First-principles data

- NbTaS2Se2 in No. 12: DFT (LDA) N(E) within ~0.2 eV of EF 0.512 states/eV per atom
- zinc-blende SiGe in F-43m, (110) surface, 9.9 Å film, hydrogen-capped: DFT (LDA) EA 3.42 eV
- ZnBeO2 in No. 8: MACE-MPA-0 (machine-learned potential) atomic volume 9.4 Å³ per atom
- Sn5S2Se3 in C2/m, Sb substituting for S, 1 in 6: PW91 ΔE_sub 1.32 eV
- ZrTiSrBaO6 in No. 47: DFT (PBEsol) (remark: doubtful: the cell and its end members may not have kept one structure) energy of mixing ΔE_mix (reference states: Ba2TiZrO6 and Sr2TiZrO6, both in space group P4/mmm) 2.561 meV atom⁻¹
- L12 Au3Pd in No. 221: PET-OMAD-S (machine-learned potential) atomic volume 16.3 Å³ per atom
- AgSnTeSe in R3m, (11-20) surface, 8.4 Å film: DFT (PBE) specific surface energy 0.25 J m-2
- B20 RhGe in No. 198, (001) face, 4.8 Å film: DFT (PBEsol) (remark: doubtful) N(E) within ~0.2 eV of EF 0.339 states/eV per atom
- ZnCu4 in No. 87, (110) face, 4.1 Å film: revPBE work function 3.80 eV
- NiPdSi2 in No. 11, (010) face, 10.1 Å film: DFT (r2SCAN) (remark: doubtful: it includes the strain energy of another functional's geometry) specific surface energy 1.72 J m-2
- ordered Sb2Se1.5Te1.5 in No. 31: PBE+D3(BJ) atomic volume 28.8 Å³ per atom
- Al3Ni2Pt in No. 65: LDA (VWN) N(E) within ~0.2 eV of EF 0.380 states/eV per atom
- ordered Sn0.25Si0.75 in No. 122: DFT (LDA) calculated Eg 0.00 eV
- Yb in No. 225: DFT (PBEsol) (remark: 4f levels left out) calculated ε(lowest unoccupied) − ε(highest occupied) 0.000 eV
- gamma-InSe in No. 160, two-dimensional (2D) nanosheet, 2 layers: HSE06@PBE EA 4.40 eV [measured: InSe (layered, R3m): electron affinity = 4.45 eV (few layers)]
- Zr2NbC2N in P-3m1, W substituting for Nb, 1 in 4: r²SCAN+SOC ΔE_sub 1.60 eV
- Ge2SSe, neutral Se-on-Ge antisite (next to 2 S and 1 Se) in a sheet, 32-atom cell, from the pure elements: PET-OMat-S (machine-learned potential) (remark: doubtful: it relaxed to a cell whose proportions differ from the given one's by over 8%) ΔEf 1.44 eV
- hcp Ag in P63/mmc, (0001) surface, 4.7 Å film: DFT (LDA) N(E) within ~0.2 eV of EF 0.288 states/eV per atom
- Mg4ZnCdO6 in C2/m: DFT (PBE) (remark: doubtful: it includes the strain energy of another functional's geometry) energy of mixing ΔE_mix (reference states: Mg2ZnO3 and Mg2CdO3, both in space group Immm) 6.276 meV atom⁻¹
- Pb3Ba in No. 166, (0001) face, 14.2 Å film: DFT (LDA) N(E) within ~0.2 eV of EF 0.445 states/eV per atom
- GaInO3 in R-3, (0001) surface, 4.7 Å film: DFT (PBEsol) valence band maximum below the vacuum level 5.34 eV
- NbWS2Se2 in P-6m2, neutral S vacancy, 24-atom cell: GFN1-xTB (tight binding) (remark: doubtful: it relaxed to a cell whose proportions differ from the given one's by over 8%) N(E) within ~0.4 eV of EF 0.507 states/eV per atom
- YScSi2O7 in No. 5: DFT (PBEsol) atomic volume 12.1 Å³ per atom
- Bi2Sb2Se3Te3 in No. 8, two-dimensional (2D) nanosheet, 2 layers: PBE+D3(BJ) (remark: doubtful) valence band maximum below the vacuum level 5.47 eV
- lacunar spinel GaMo4S8 in No. 216, (001) face, 9.8 Å film: DFT (PBE) magnetic moment 0.06 Bohr magnetons per atom
- LuYPCl in R3m: PET-OMAD-S (machine-learned potential) (remark: doubtful: it relaxed to a cell whose proportions differ from the given one's by over 8%; without LO-TO splitting) maximum zone-center phonon frequency (no LO-TO splitting) 351 cm^-1
- LuLa3O6 in No. 8, (010) face, 3.8 Å film: DFT (r2SCAN) EA 1.13 eV
- Bi4TeS5, sheet: DFT (PBEsol) EA 5.40 eV
- AlInO3 in No. 161: DFT (PBE) unit-cell parameter a 5.199 Å, c-axis length 13.52 Å, density 5.977 g/cm3, mean NN distance 1.951 Å, mean interatomic distance between indium and its 6 nearest neighbouring atoms 2.214 Å
- RbNiCl3 in P63/mmc: rev-vdW-DF2+U highest spin magnetic moment among all atomic sites 1.703 μ_B [measured: ordered moment = 1.3 μB (for Ni, at a low temperature, by neutron scattering)]
- GaGeTe in No. 166, two-dimensional (2D) nanosheet, 1 layer: hybrid DFT (HSE06) calculated Eg 1.58 eV
- ordered Zr0.25Hf0.75O2 in No. 65, (100) face, 10.3 Å film: DFT (r2SCAN) calculated minimum direct energy gap 3.153 eV